{"formula": "Mg4 S2 Se1 Te1", "sg": "P4mm, #99", "xc": "SCAN+rVV10", "hole eff. mass (directional harmonic avg.) [mₑ]": 0.444}
{"formula": "AgCuHgGeS4", "sg": "I-4", "xc": "HSE06", "computed direct gap Eg,dir [eV]": 1.119}
{"formula": "Cd1 Ge1 O5 Si1", "sg": "C2/c, #15", "xc": "r2SCAN+D3(BJ)", "remark": "doubtful: it includes the strain energy of another functional's geometry", "ΔHf [eV/atom]": -2.1}
{"formula": "Ni2 Ta3", "sg": "I4/mmm, #139", "xc": "HSE06", "mean atomic volume [Å^3/atom]": 15}
{"formula": "cubic perovskite caesium magnesium chloride", "measured": "CsMgCl3 (hexagonal, CsNiCl3 type, P63/mmc): density 3.07 g/cm³ (single crystal, directly measured density)", "xc": "r²SCAN", "unit-cell parameter a [angstrom]": 5.078, "crystal density [g/cm3]": 3.341, "mean nearest-neighbour (NN) spacing [angstrom]": 2.750, "average distance from Cs to its 12 nearest neighbors [angstrom]": 3.591}
{"formula": "lanthanum orthovanadate", "sg": "Pban, #50", "measured": "LaVO4 (P21/c): volume 13.90 Å³/atom (293 K, diffraction)", "xc": "LDA", "mean atomic volume [Å^3/atom]": 13}
{"formula": "Ba1 O2 Sc2", "sg": "I4/mmm, #139", "xc": "MACE-MPA-0 (machine-learned potential)", "lowest zone-centre optic mode frequency (negative when imaginary) [1/cm]": -31.24}
{"formula": "GeSn3S7Se", "sg": "P3m1", "xc": "rVV10", "ΔHf [eV/atom]": -0.4}
{"formula": "O6 Ti2 Zr1", "sg": "Cm, #8", "xc": "HSE06", "computed direct gap Eg,dir [eV]": 4.677}
{"formula": "Co4 La2 Nb3 Ta1", "sg": "C222, #21", "xc": "r²SCAN", "crystal density [g/cm3]": 8.611, "mean nearest-neighbour (NN) spacing [angstrom]": 2.641, "unit-cell parameter a [angstrom]": 6.110, "unit-cell parameter b [angstrom]": 10.09, "cell parameter along the c axis [angstrom]": 6.091, "⟨dNN⟩ (Co site, 5-fold coordination) [angstrom]": 2.503}
{"formula": "Hf1 O3 Zr2", "sg": "P-62c, #190", "xc": "GGA-PBEsol", "bulk modulus [GPa]": 220}
{"formula": "Cu1 I2 Li4 N1", "sg": "Immm, #71", "xc": "GGA-PBEsol", "ΔHf [eV/atom]": -0.8}
{"formula": "C2N2", "sg": "Pbca", "case": "at 4 GPa", "measured": "C2N2 (Pbca) at ambient pressure: highest zone-centre phonon 2340 cm⁻¹ (20 K, Raman spectroscopy)", "xc": "rVV10", "remark": "without LO-TO splitting", "maximum zone-center phonon frequency (no LO-TO splitting) [1/cm]": 2332}
{"formula": "Ga7 Hf1", "sg": "Fm-3m, #225", "xc": "OFR2", "computed band gap [eV]": 0.0}
{"formula": "Ag5 Ba2 Bi1 S1 Se5", "sg": "Cm, #8", "xc": "GGA-PBEsol", "hole eff. mass (directional harmonic avg.) [mₑ]": 0.814, "arithmetic mean of the Voigt and Reuss shear moduli [GPa]": 18.72, "E_Hill [GPa]": 50.30, "maximum zone-centre vibrational frequency of the computational cell [1/cm]": 232.2, "Ba2Ag5BiS6–Ba2Ag5BiSe6 mixing energy (C2/m endmembers as reference) [meV/atom]": 3.643, "Poisson's ratio (Voigt–Reuss–Hill average)": 0.344}
{"formula": "Ge1 In1 N2 Nb4", "sg": "P-6m2, #187", "xc": "r²SCAN", "ΔHf [eV/atom]": -0.7}